ordered Sn0.2Si0.8C in P3m1, trigonal
functional: RPBE
computed maximum gap around the Fermi energy: 0.996 eV
computed energy of the lowest unoccupied state relative to the highest occupied state: 0.996 eV

ordered Sn0.5Si0.5O2 in I41/amd, tetragonal
functional: DFT-PBE
computed maximum gap around the Fermi energy: 1.936 eV
computed energy of the lowest unoccupied state relative to the highest occupied state: 1.936 eV

ice VIII (water) in I41/amd, tetragonal
functional: vdW-DF-C09
computed maximum gap around the Fermi energy: 5.265 eV
computed energy of the lowest unoccupied state relative to the highest occupied state: 5.265 eV
expt.: H2O (ice, P63/mmc): optical gap = 7.4 eV (ultraviolet absorption edge)

CsBe2BO3F2 in R32, rhombohedral, point defect P_O, sublattice concentration 1/12
functional: HSE03
computed maximum gap around the Fermi energy: 2.587 eV
computed energy of the lowest unoccupied state relative to the highest occupied state: 2.417 eV
total magnetic moment per cell: 1 μ_B
largest atomic spin magnetic moment: 0.204 μ_B
expt.: undoped CsBe2BO3F2 (R32): optical gap = 8.23 eV (UV absorption edge)

TiPtSi in F-43m, cubic, neutral point defect V_Pt, supercell of 24 atoms
functional: DFT-r2SCAN
computed maximum gap around the Fermi energy: 0.663 eV
computed energy of the lowest unoccupied state relative to the highest occupied state: 0.663 eV

TaSbO5 in Pm, monoclinic, neutral point defect Sb_Ta, supercell of 28 atoms
functional: mBJ
computed maximum gap around the Fermi energy: 2.268 eV
computed energy of the lowest unoccupied state relative to the highest occupied state: 2.268 eV

ordered Sn0.75Si0.25O2 in R-3, rhombohedral
functional: DFT-PBEsol
computed maximum gap around the Fermi energy: 0.862 eV
computed energy of the lowest unoccupied state relative to the highest occupied state: 0.862 eV

ordered CdS0.5Se0.5 in P3m1, trigonal
functional: DFT-PBEsol
computed maximum gap around the Fermi energy: 0.624 eV
computed energy of the lowest unoccupied state relative to the highest occupied state: 0.624 eV

Hf2ZrS6 in P-3m1, trigonal
functional: PBE0
computed maximum gap around the Fermi energy: 2.417 eV
computed energy of the lowest unoccupied state relative to the highest occupied state: 2.417 eV

ordered Ge0.75Si0.25O2 in C2/m, monoclinic, neutral point defect Si_Ge (site 2 of 2), supercell of 36 atoms
functional: HSE06@PBE
computed maximum gap around the Fermi energy: 4.317 eV
computed energy of the lowest unoccupied state relative to the highest occupied state: 4.317 eV

Sn2GeSi3N8 in Pm, monoclinic, point defect Sb_Si (site 3 of 3), sublattice concentration 1/6
functional: PBE+D3
computed maximum gap around the Fermi energy: 1.021 eV
computed energy of the lowest unoccupied state relative to the highest occupied state: 0.000 eV

cadmium zirconate in R3c, rhombohedral
functional: HSE06@PBE
computed maximum gap around the Fermi energy: 4.156 eV
computed energy of the lowest unoccupied state relative to the highest occupied state: 4.156 eV

Mg7ZnO8 in P2/m, neutral Mg vacancy (site 2 of 5), 32-atom cell
functional: DFT-r2SCAN
computed maximum gap around the Fermi energy: 4.186 eV
computed energy of the lowest unoccupied state relative to the highest occupied state: 0.000 eV

Cs3P2Cl9 in P-3m1, trigonal, neutral point defect V_P, supercell of 28 atoms
functional: DFT-HSE06
computed maximum gap around the Fermi energy: 2.408 eV
computed energy of the lowest unoccupied state relative to the highest occupied state: 0.000 eV
largest atomic spin magnetic moment: 0.316 μ_B

L-antimony(III) oxyfluoride, neutral point defect H_i, supercell of 24 atoms
functional: PBE+D3(BJ)
computed maximum gap around the Fermi energy: 1.986 eV
computed energy of the lowest unoccupied state relative to the highest occupied state: 0.000 eV

GeTi3O8 in C2/m, monoclinic
functional: GFN1-xTB (tight binding)
computed maximum gap around the Fermi energy: 1.699 eV
computed energy of the lowest unoccupied state relative to the highest occupied state: 1.699 eV

WMoS2Se2, point defect Bi_Se (next to 1 Mo and 2 W) in a sheet, sublattice concentration 1/12
functional: r2SCAN+rVV10
computed maximum gap around the Fermi energy: 1.108 eV
computed energy of the lowest unoccupied state relative to the highest occupied state: 0.281 eV

ordered Zr0.5Ti0.5O2 in P2/c, monoclinic, point defect Hf_Zr, sublattice concentration 1/6
functional: r2SCAN+rVV10
computed maximum gap around the Fermi energy: 3.269 eV
computed energy of the lowest unoccupied state relative to the highest occupied state: 3.269 eV
expt.: undoped Zr0.5Ti0.5O2 (alloy, Pbcn): band gap = 3.65 eV (diffuse reflectance at room temperature)

ordered Cd0.5Zn0.5O in P3m1, trigonal
functional: DFT-HSE06
computed maximum gap around the Fermi energy: 1.247 eV
computed energy of the lowest unoccupied state relative to the highest occupied state: 1.247 eV

CdI2-type magnesium chloride, point defect Se_Cl, +1% (0001) epitaxial strain, dopant fraction 1/36
functional: rVV10
computed maximum gap around the Fermi energy: 3.484 eV
computed energy of the lowest unoccupied state relative to the highest occupied state: 0.473 eV
expt.: undoped MgCl2 (R-3m): band gap = 9.2 eV

ordered Na0.5K0.5Cl in P4/mmm, tetragonal, neutral point defect V_Cl (next to 4 K and 2 Na), supercell of 32 atoms
functional: DFT-PBE
computed maximum gap around the Fermi energy: 3.955 eV
computed energy of the lowest unoccupied state relative to the highest occupied state: 0.057 eV

Ge5SiN8 in Pm, C substituting for N (site 2 of 8), 1 in 16
functional: PBE0@PBE
remark: doubtful
computed maximum gap around the Fermi energy: 2.429 eV

ordered Cd0.5Zn0.5Te in R3m, rhombohedral, neutral point defect Cd_Te (next to 3 Cd and 1 Zn), supercell of 28 atoms
functional: PBEsol+D3(BJ)
computed maximum gap around the Fermi energy: 1.040 eV
computed energy of the lowest unoccupied state relative to the highest occupied state: 0.000 eV

Mg4TiSiO8 in P3m1, trigonal
functional: DFT-PBEsol
computed maximum gap around the Fermi energy: 4.522 eV
computed energy of the lowest unoccupied state relative to the highest occupied state: 4.522 eV